When monoclinic VLi<sub>3</sub>Cl<sub>6</sub> [C2] is calculated with r2SCAN, the B<sub>0</sub> is 20 GPa.

Measurements on HfGeO4 (I41/a) find a bulk modulus of 242 GPa (high-pressure angle-dispersive powder X-ray diffraction). When tetragonal HfGeO<sub>4</sub> [I4<sub>1</sub>/amd] is calculated with r2SCAN+rVV10, the B<sub>0</sub> is 227 GPa.

When tetragonal In<sub>3</sub>BiTe<sub>2</sub> [I4/mmm] is calculated with r2SCAN+rVV10, the B<sub>0</sub> is 49 GPa.

We ran r2SCAN on tetragonal PtSe [P4<sub>2</sub>/mmc] and found that its B<sub>0</sub> is 118 GPa.

We ran r2SCAN+rVV10 on B2 RhY and found that its B<sub>0</sub> is 121 GPa.

We ran r2SCAN+rVV10 on rhombohedral ordered Ba<sub>0.2</sub>Sr<sub>0.8</sub>O [R-3m] and found that its B<sub>0</sub> is 92 GPa.

We ran r2SCAN on rhombohedral VTiC<sub>2</sub> [R-3m] and found that its B<sub>0</sub> is 293 GPa.

When trigonal ZrLiSe<sub>2</sub> [P-3m1] is calculated with r2SCAN+rVV10, the B<sub>0</sub> is 59 GPa.

We ran r2SCAN on orthorhombic TcMg<sub>3</sub>N<sub>4</sub> [Pmn2<sub>1</sub>] and found that its B<sub>0</sub> is 127 GPa.

We ran r2SCAN on Sn3Se4 [Pbam] and found that its B<sub>0</sub> is 21 GPa.

We ran r2SCAN+rVV10 on tetragonal GdCsSe<sub>4</sub> [P4/nbm] and found that its B<sub>0</sub> is 39 GPa.

When cubic Fe<sub>3</sub>Si [Pm-3n] is calculated with r2SCAN, the B<sub>0</sub> is 178 GPa.

We ran r2SCAN+rVV10 on BaPt [P63/mmc] and found that its B<sub>0</sub> is 58 GPa.

When orthorhombic Zr<sub>4</sub>N [Cmce] is calculated with r2SCAN, the B<sub>0</sub> is 118 GPa.

When SrLa3Te4 [Cmmm] is calculated with PBEsol, the B<sub>0</sub> is 55 GPa.

Experiment gives CrTaO4 (alloy, P42/mnm) a bulk modulus of 181 GPa. We ran r2SCAN+rVV10 on CrTaO4 [I41md] and found that its B<sub>0</sub> is 240 GPa.